Calculated properties

* CdI2-type hafnium disulfide, 2D slab, 2-layer stack: PBE0@PBE EA 4.44 eV
* 2H-cadmium iodide: PBE0@PBE theoretical lowest direct bandgap 4.237 eV; vs measured: CdI2 (P63mc): smallest direct gap = 3.8 eV (at an unstated temperature, by optical reflectivity, on a single crystal)
* GdFeSi (P4/nmm), Ge substituting for Si, 1 in 8: r2SCAN (remark: doubtful: it relaxed to a cell whose proportions differ from the given one's by over 8%) density of electronic states g(E) within roughly 0.4 eV on either side of the Fermi level 0.610 states/eV per atom, degree of spin polarisation around E$_F$ -8.88 %, M$_{tot}$ per cell 81.96 μB, highest spin magnetic moment among all atomic sites 7.314 μB
* Zr2NiS4 (Cm), (010) surface, 9.1 Å film: HSE06 EA 4.26 eV
* Mg2Sn2P3As (C2), Ge substituting for P (site 1 of 2), 1 in 12: BEEF-vdW M$_{tot}$ per cell 0.999 μB, highest spin magnetic moment among all atomic sites 0.270 μB
* Hf$_4$CrN$_5$ (R$\bar{3}$m), neutral $\mathrm{V_{Cr}}$, periodic cell with 40 atoms: PBEsol+DMFT maximum long-time d-shell magnetic moment in the paramagnetic phase 2.315 μB, largest instantaneous d-shell magnetic moment 2.687 μB
* TiCo$_6$P$_4$ (P$\bar{6}$m2), $\mathrm{C_{P}}$ (6-fold site), 1 of 12 replaced: HSE06 energy of substitution 2.84 eV
* Zr$_3$CoAl$_3$Sn$_2$ (P$\bar{6}$2m): r2SCAN a-axis length 7.020 Å, c 3.997 Å, ρ 6.337 g cm⁻³, nearest-neighbor distance averaged over all atoms 2.617 Å, shortest interatomic distance 2.542 Å
* BiSbSe3 (Pmn21), sheet, 1 layer: HSE06+D3(BJ) (remark: doubtful) directionally averaged hole effective mass (harmonic mean) 0.531 m0
* BaAuAl$_2$Ge (100) (I4mm), 8.9 Å thick layer: HSE06 (remark: doubtful) density of electronic states g(E) within roughly 0.2 eV on either side of the Fermi level 0.412 states/eV per atom
* Ti$_2$AgAl$_3$ (11$\bar{2}$0) (P3m1), 4.4 Å thick layer: PBEsol E$_{surf}$ 1.50 J m-2
* UOSe (uranium oxyselenide) (P4/nmm), neutral $\mathrm{Li_{i}}$, periodic cell with 24 atoms: r2SCAN density of electronic states g(E) within roughly 0.4 eV on either side of the Fermi level 0.776 states/eV per atom, degree of spin polarisation around E$_F$ 99.74 %, M$_{tot}$ per cell 17 μB, highest spin magnetic moment among all atomic sites 2.143 μB
* MoPd2 (Cmcm), (100) surface, 8.2 Å film: MEAM (force field) E$_{surf}$ 1.87 J m-2
* Hf$_5$IrGa$_2$ (Fmmm): PBEsol density of electronic states g(E) within roughly 0.4 eV on either side of the Fermi level 1.004 states/eV per atom
* La2Rh3ZnSi4 (P-4m2), neutral Zn vacancy, 40-atom cell, from the pure elements: r2SCAN+SOC (remark: doubtful: it includes the strain energy of another functional's geometry) formation energy 1.28 eV
* Pt2Al3 (P-3m1): HSEsol density of electronic states g(E) within roughly 0.4 eV on either side of the Fermi level 0.173 states/eV per atom